{"compound": "KCoO2", "space_group": "I-42d", "method": "DFT-PBE", "lattice constant a [Å]": 5.761, "lattice constant c [Å]": 7.294, "density [g/cm³]": 3.567, "mean distance to the nearest neighbour [Å]": 2.073, "measured": "KCoO2 (tetragonal, P4/nmm): density 3.65 g/cm³ (powder, directly measured, not X-ray density)"}
{"compound": "SnSiGe", "space_group": "Cm", "method": "DFT-PBE", "lattice constant a [Å]": 13.89, "lattice constant b [Å]": 4.206, "lattice constant c [Å]": 5.972, "density [g/cm³]": 4.615, "mean distance to the nearest neighbour [Å]": 2.497, "β of the conventional cell [°]": 115.1}
{"compound": "Ba2CrMnO6", "space_group": "P-3m1", "system": "under biaxial strain of +1% in the (0001) plane", "method": "DFT-PBE", "lattice constant a [Å]": 5.854, "lattice constant c [Å]": 4.755, "density [g/cm³]": 5.620, "mean distance to the nearest neighbour [Å]": 2.127, "shortest distance from Ba to its first shell of neighbours [Å]": 2.932, "longest distance from Ba to its first shell of neighbours [Å]": 3.048}
{"compound": "InN2Y", "space_group": "P4/nmm", "method": "DFT-PBE", "lattice constant a [Å]": 3.443, "lattice constant c [Å]": 9.419, "density [g/cm³]": 6.892, "mean distance to the nearest neighbour [Å]": 2.307}
{"compound": "rubidium aluminate", "space_group": "Fd-3m", "system": "under biaxial strain of -0.8% in the (111) plane", "method": "DFT-PBEsol", "lattice constant a [Å]": 8.043, "density [g/cm³]": 3.688, "mean distance to the nearest neighbour [Å]": 2.136, "shortest distance from Al to its first shell of neighbours [Å]": 1.739, "longest distance from Al to its first shell of neighbours [Å]": 1.749, "strain normal to the (111) plane [%]": 0.408, "measured": "unstrained RbAlO2 (Fd-3m): a = 7.91 Å (diffraction)"}
{"compound": "layered LiO2Ti", "system": "-0.8% strain applied along the [1-100] axis", "method": "DFT-PBEsol", "lattice constant a [Å]": 2.862, "lattice constant c [Å]": 14.84, "density [g/cm³]": 4.088, "mean distance to the nearest neighbour [Å]": 2.048, "shortest distance from O to its first shell of neighbours [Å]": 2.035, "longest distance from O to its first shell of neighbours [Å]": 2.103, "measured": "unstrained LiO2Ti (Fm-3m): density 3.8 g/cm³ (powder, cubic, disordered Li and Ti)"}
{"compound": "CN4Ti5", "space_group": "R-3m", "system": "under biaxial strain of +2% in the (0001) plane", "method": "DFT-PBEsol", "lattice constant a [Å]": 3.047, "lattice constant c [Å]": 36.07, "density [g/cm³]": 5.281, "mean distance to the nearest neighbour [Å]": 2.124, "shortest distance from N to its first shell of neighbours [Å]": 2.120, "longest distance from N to its first shell of neighbours [Å]": 2.154}
{"compound": "AlAs5Ga5P", "space_group": "P3m1", "system": "+1% strain applied along the [1-100] axis", "method": "DFT-PBE", "lattice constant a [Å]": 4.048, "lattice constant c [Å]": 19.86, "density [g/cm³]": 4.633, "mean distance to the nearest neighbour [Å]": 2.461, "shortest distance from As to its first shell of neighbours [Å]": 2.471, "longest distance from As to its first shell of neighbours [Å]": 2.500}
{"compound": "MnFe7", "space_group": "Cmmm", "method": "DFT-PBEsol", "lattice constant a [Å]": 2.778, "lattice constant b [Å]": 3.930, "lattice constant c [Å]": 15.82, "density [g/cm³]": 8.575, "mean distance to the nearest neighbour [Å]": 2.406, "shortest distance from Mn to its first shell of neighbours [Å]": 2.406}
{"compound": "MoN2Zr", "space_group": "P-3m1", "method": "DFT-PBEsol", "lattice constant a [Å]": 2.937, "lattice constant c [Å]": 5.810, "density [g/cm³]": 8.231, "mean distance to the nearest neighbour [Å]": 2.207, "shortest distance from Zr to its first shell of neighbours [Å]": 2.288, "longest distance from Zr to its first shell of neighbours [Å]": 2.288}
{"compound": "Ba2O9PbSn3", "space_group": "P4/mmm", "system": "5 GPa", "method": "DFT-r2SCAN", "lattice constant a [Å]": 4.079, "lattice constant c [Å]": 12.23, "density [g/cm³]": 8.014, "mean distance to the nearest neighbour [Å]": 2.203, "shortest distance from Ba to its first shell of neighbours [Å]": 2.884, "longest distance from Ba to its first shell of neighbours [Å]": 2.897}
{"compound": "TiMoC", "space_group": "P3m1", "system": "-0.5% uniaxial strain along [0001]", "method": "DFT-PBEsol", "lattice constant a [Å]": 2.991, "lattice constant c [Å]": 4.753, "density [g/cm³]": 7.028, "mean distance to the nearest neighbour [Å]": 2.100, "shortest distance from Ti to its first shell of neighbours [Å]": 2.096, "longest distance from Ti to its first shell of neighbours [Å]": 2.096}
{"compound": "InP2Tl", "space_group": "R3m", "method": "DFT-PBE", "lattice constant a [Å]": 4.268, "lattice constant c [Å]": 20.90, "density [g/cm³]": 5.757, "mean distance to the nearest neighbour [Å]": 2.598, "shortest distance from P to its first shell of neighbours [Å]": 2.582, "longest distance from P to its first shell of neighbours [Å]": 2.646}
{"compound": "LiNi3Cu3Sn", "space_group": "Amm2", "system": "-2.4% biaxial strain in the (100) plane", "method": "DFT-r2SCAN", "lattice constant a [Å]": 4.257, "lattice constant b [Å]": 5.062, "lattice constant c [Å]": 8.825, "density [g/cm³]": 8.598, "mean distance to the nearest neighbour [Å]": 2.475, "shortest distance from Cu to its first shell of neighbours [Å]": 2.453}
{"compound": "AgCoCuGe", "space_group": "F-43m", "system": "10 GPa", "method": "DFT-PBEsol", "lattice constant a [Å]": 5.832, "density [g/cm³]": 10.14, "mean distance to the nearest neighbour [Å]": 2.525, "mean distance from the Ge site to its 8 nearest neighbours [Å]": 2.525}
{"compound": "O4SnTe", "space_group": "Cmmm", "method": "DFT-PBEsol", "lattice constant a [Å]": 6.967, "lattice constant b [Å]": 6.982, "lattice constant c [Å]": 3.307, "density [g/cm³]": 6.407, "mean distance to the nearest neighbour [Å]": 2.100}
{"compound": "Co3F12Rb4Zn", "space_group": "Cmmm", "method": "PBE+U", "lattice constant a [Å]": 8.274, "lattice constant b [Å]": 16.52, "lattice constant c [Å]": 4.277}
{"compound": "Ta2PbSiGe4", "space_group": "P-42m", "system": "+2% biaxial strain in the (001) plane", "method": "DFT-PBE", "lattice constant a [Å]": 6.113, "lattice constant c [Å]": 5.792, "density [g/cm³]": 6.811, "mean distance to the nearest neighbour [Å]": 2.534, "shortest distance from Pb to its first shell of neighbours [Å]": 2.892, "longest distance from Pb to its first shell of neighbours [Å]": 2.892}
{"compound": "FeNaO4Ti", "space_group": "Pnma", "method": "PBE+U", "lattice constant a [Å]": 9.324, "lattice constant b [Å]": 3.001, "lattice constant c [Å]": 11.43}
{"compound": "Pb4Se7Sn3", "space_group": "R-3m", "system": "under biaxial strain of +2% in the (0001) plane", "method": "DFT (LDA)", "lattice constant a [Å]": 4.313, "lattice constant c [Å]": 70.93, "density [g/cm³]": 7.575, "mean distance to the nearest neighbour [Å]": 2.996, "shortest distance from Se to its first shell of neighbours [Å]": 2.974, "longest distance from Se to its first shell of neighbours [Å]": 3.036}
{"compound": "HZO", "space_group": "P-4m2", "system": "+2% strain applied along the [110] axis", "method": "DFT-PBEsol", "lattice constant a [Å]": 3.597, "lattice constant c [Å]": 5.141, "density [g/cm³]": 8.335, "mean distance to the nearest neighbour [Å]": 2.073, "shortest distance from Zr to its first shell of neighbours [Å]": 2.079, "longest distance from Zr to its first shell of neighbours [Å]": 2.079}
{"compound": "Nb2W2Se5Te3", "space_group": "P3m1", "system": "-0.5% biaxial strain in the (0001) plane", "method": "rev-vdW-DF2", "lattice constant a [Å]": 3.444, "lattice constant c [Å]": 26.64, "density [g/cm³]": 8.077, "mean distance to the nearest neighbour [Å]": 2.623, "shortest distance from W to its first shell of neighbours [Å]": 2.560, "longest distance from W to its first shell of neighbours [Å]": 2.735}
{"compound": "Ag2Li3Mg3", "space_group": "Amm2", "method": "DFT-PBEsol", "lattice constant a [Å]": 4.808, "lattice constant b [Å]": 5.897, "lattice constant c [Å]": 10.17, "density [g/cm³]": 3.565, "mean distance to the nearest neighbour [Å]": 2.854, "shortest distance from Mg to its first shell of neighbours [Å]": 2.811}
{"compound": "α-quartz germanium oxide", "system": "under biaxial strain of -1.2% in the (0001) plane", "method": "DFT (LDA)", "lattice constant a [Å]": 4.818, "lattice constant c [Å]": 5.672, "density [g/cm³]": 4.571, "mean distance to the nearest neighbour [Å]": 1.754, "shortest distance from O to its first shell of neighbours [Å]": 1.754, "longest distance from O to its first shell of neighbours [Å]": 1.762, "measured": "unstrained GeO2 (quartz, P3121): a = 4.98 Å; unstrained GeO2 (α-quartz type, P3121): density 4.228 g/cm³ (298 K)"}
{"compound": "NaCl-type cesium chloride", "system": "3 GPa", "method": "DFT-r2SCAN", "lattice constant a [Å]": 6.678, "density [g/cm³]": 3.756, "mean distance to the nearest neighbour [Å]": 3.339, "shortest distance from Cl to its first shell of neighbours [Å]": 3.339, "longest distance from Cl to its first shell of neighbours [Å]": 3.339, "change in volume [%]": -13.29, "measured": "CsCl (B1, Fm-3m) at ambient pressure: a = 7.094 Å (high-temperature form, above 470 C); CsCl (halite type, Fm-3m) at ambient pressure: density 3.23 g/cm³ (high-temperature phase)"}
{"compound": "AuAlSe2", "system": "sheet", "method": "DFT-PBE", "lattice constant a [Å]": 3.918, "lattice constant b [Å]": 4.507, "mean distance to the nearest neighbour [Å]": 2.448, "height between the outermost atoms [Å]": 3.266, "shortest distance from Au to its first shell of neighbours [Å]": 2.572, "longest distance from Au to its first shell of neighbours [Å]": 2.658}
{"compound": "nickel disilicide", "space_group": "Fm-3m", "system": "12 GPa", "method": "DFT-PBE", "lattice constant a [Å]": 5.326, "density [g/cm³]": 5.049, "mean distance to the nearest neighbour [Å]": 2.306, "shortest distance from Ni to its first shell of neighbours [Å]": 2.306, "longest distance from Ni to its first shell of neighbours [Å]": 2.306, "change in volume [%]": -6.690, "measured": "NiSi2 (Fm-3m) at ambient pressure: density 4.83 g/cm³; NiSi2 (cubic, Fm-3m) at ambient pressure: a = 5.406 Å"}
{"compound": "MoS2Se2W", "space_group": "P-3m1", "system": "+0.5% strain applied along the [1-100] axis", "method": "r²SCAN+D3(BJ)", "lattice constant a [Å]": 3.245, "lattice constant c [Å]": 25.40, "density [g/cm³]": 7.220, "mean distance to the nearest neighbour [Å]": 2.447, "shortest distance from Mo to its first shell of neighbours [Å]": 2.408, "longest distance from Mo to its first shell of neighbours [Å]": 2.523}
{"compound": "bismuth(III) telluride", "system": "freestanding sheet", "method": "DFT-PBEsol", "lattice constant a [Å]": 4.346, "mean distance to the nearest neighbour [Å]": 3.079, "height between the outermost atoms [Å]": 7.499}
{"compound": "Ge2NiRu", "space_group": "Pmn21", "method": "DFT-r2SCAN", "lattice constant a [Å]": 3.165, "lattice constant b [Å]": 5.593, "lattice constant c [Å]": 6.371, "density [g/cm³]": 8.982, "mean distance to the nearest neighbour [Å]": 2.405, "shortest distance from Ni to its first shell of neighbours [Å]": 2.418}
{"compound": "B8Cr6NbRu6", "space_group": "P6/m", "method": "DFT-PBE", "lattice constant a [Å]": 9.165, "lattice constant c [Å]": 2.957}
{"compound": "Ge2MgN4Sn", "space_group": "Cm", "system": "10 GPa", "method": "DFT-r2SCAN", "lattice constant a [Å]": 8.670, "lattice constant b [Å]": 5.474, "lattice constant c [Å]": 5.020, "density [g/cm³]": 5.749, "mean distance to the nearest neighbour [Å]": 1.875, "shortest distance from Mg to its first shell of neighbours [Å]": 2.028}